ZnV₄C₂P (P6̄m2, hexagonal) by r²SCAN → density of states within about 0.2 eV of the Fermi level 0.442 states/eV per atom
ZrNbSn (I4/mmm), +1% biaxial strain in the (110) plane by r²SCAN (remark: without LO-TO splitting) → top optical phonon 234 cm-1
AlNaCs₂F₆ (Fm3̄m, cubic) by B3LYP → volume 17 Å³/atom; vs lab value: AlNaCs2F6 (R-3m): volume = 16.46 Å³/atom (diffraction)
silicon dioxide (SiO₂) (C2, monoclinic), uniaxial strain ε = -1.5% along [100] by LDA → volume 16 Å³/atom; vs lab value: unstrained SiO2 (P3221): volume = 13.03 Å³/atom (diffraction)
ZnPtSr₂N (P4/mmm, tetragonal), keeping the Sr₂NiZnN lattice by GGA-PBEsol → resistivity from phonons at 300 K (in the basal plane) 33.00 μΩ cm, resistivity from phonons at 300 K (along c) 12.15 μΩ cm, electron-phonon coupling constant λ 0.536, electrons' mean free path at 300 K 5.996 nm
BaScO3 (Pm-3m) by HSE03+SOC → density of states within about 0.2 eV of the Fermi level 0.842 states/eV per atom
GaAu₂Y₃ (P4/mmm, tetragonal), uniaxial strain ε = -0.75% along [100] by HSE06 (remark: without LO-TO splitting) → top optical phonon 172 cm-1
Hf₃S₄Se₂ (P3m1, trigonal) by MACE-MPA-0+D3(BJ) (machine-learned potential) (remark: without LO-TO splitting) → top optical phonon 325 cm-1